First-principles data

According to r²SCAN, tetragonal NiCo2Fe9 (P4/mmm, tetragonal) has a density of states within about 0.4 eV of the Fermi level of 0.467 states/eV per atom, a spin polarisation near the Fermi level of -43.66 %, a shear modulus (Hill average) of 100.3 GPa, a Young's modulus (Hill average) of 255.2 GPa, an elastic constant C11 of 333.5 GPa and an elastic constant C12 of 86.48 GPa. According to HSEsol+SOC, trigonal Ag3NiBa2Si2 (P3m1, trigonal) (at 6 GPa) has a theoretical band gap of 0.00 eV. As measured, AuRbCl4 (C2/c) has a formation enthalpy of -614 kJ/mol (isoperibol solution calorimetry). At the WC level, monoclinic AuRbCl4 (C2/c, monoclinic) (remark: doubtful: it includes the strain energy of another functional's geometry) shows a formation energy of -0.96 eV per atom. According to GGA-PBEsol, tetragonal Al3Co4Nb (I4/mmm, tetragonal) (-1% biaxial strain in the (001) plane) has a magnetic moment of 0.25 μB per atom. At the GGA-PBEsol level, monoclinic V2Sr3O8 (C2, monoclinic) shows a formation energy of -2.89 eV per atom. At the HSE level, CaHg3STe3 (Amm2) shows a theoretical band gap of 0.30 eV. According to GGA-PBEsol, K2CN2 (C2/m) has a theoretical smallest direct gap of 3.435 eV. According to PBEsol+SOC, tetragonal In2NBi (P4/nmm, tetragonal) has a density of states within about 0.2 eV of the Fermi level of 0.451 states/eV per atom. According to WC, trigonal In2Ag2MgSr (P-3m1, trigonal) has a theoretical band gap of 0.00 eV. According to SevenNet-0 (machine-learned potential), cubic CdIr7 (Fm-3m, cubic) has a bulk modulus of 300 GPa. At the MACE-MPA-0 (machine-learned potential) level, triclinic RhPd3La4 (P-1, triclinic) (-1% biaxial strain in the (001) plane) shows an energy relative to the unstrained cell of 1.119 meV/atom and a mean in-plane stress, positive in tension of -0.694 GPa. According to r²SCAN, Ba4Ga3Ge (Pmm2) has a lattice constant a of 4.428 Å, a lattice constant b of 4.984 Å, a lattice constant c of 12.66 Å, a density of 4.940 g/cm³ and a mean distance to the nearest neighbour of 3.064 Å. According to vdW-DF2, triclinic SnCdCu2SeTe3 (P1, triclinic) (remark: doubtful: it includes the strain energy of another functional's geometry) has a formation energy of -0.20 eV per atom. According to GGA-PBEsol, Nb5MoC3N3 (P3m1) has a volume of 10.8 Å³ per atom. At the HSE level, monoclinic AlIn2PAs2 (Pm, monoclinic) (on the lattice of In2GaPAs2) shows an onset of strong absorption (10 per μm) of 2.585 eV, a reflectance at 589 nm of 30.61 %, a refractive index at 589 nm of 3.459, an extinction coefficient at 589 nm of 0.242, a refractive index at 193 nm of 1.586 and an extinction coefficient at 193 nm of 2.709. At the GGA-PBEsol level, monoclinic BiIn3Cu4 (C2/c, monoclinic) (remark: doubtful) shows an energy relative to the Pmm2 order of -2.555 meV/atom. At the GGA-PBEsol level, Cu2Au2Sn (P3m1) shows a formation energy of -0.06 eV per atom. According to rVV10, C4H20Cl6Ir2O6 (P-1) (at 4 GPa) has a volume of 9.6 Å³ per atom. According to r²SCAN, trigonal Pb3P2Se6 (P-3, trigonal) (+2% uniaxial strain along [1-100]) has a hole mass (harmonic mean over directions) of 0.323 m_e, an energy relative to the unstrained cell of 0.826 meV/atom and a uniaxial stress, positive in tension of 0.479 GPa. According to HSE, orthorhombic Pd2Mo (Immm, orthorhombic) has a theoretical band gap of 0.00 eV. At the MACE-MPA-0 (machine-learned potential) level, tetragonal PtLaPO (P4/nmm, tetragonal) (remark: doubtful: it relaxed to a cell whose proportions differ from the given one's by over 8%; without LO-TO splitting) shows a highest zone-center phonon of 417 cm⁻¹. According to PBEsol+DMFT, monoclinic Fe2Mn2Sc4Si3Ge (Pm, monoclinic) (+3% biaxial strain in the (010) plane) has a largest lasting moment of a d shell in the paramagnet of 2.918 μB and a largest instantaneous moment of a d shell of 3.245 μB. At the LDA level, orthorhombic In2IrBa (Cmcm, orthorhombic) shows a density of states within about 0.2 eV of the Fermi level of 0.524 states/eV per atom. According to PET-OMat-S (machine-learned potential), orthorhombic FeLi4N2 (Immm, orthorhombic) has a shear modulus (Hill average) of 25.76 GPa, a Young's modulus (Hill average) of 65.39 GPa, a Poisson's ratio (Hill average) of 0.269, a longitudinal speed of sound in a polycrystal of 6.127 km/s, a transverse speed of sound in a polycrystal of 3.444 km/s and an elastic Debye temperature of 495.7 K.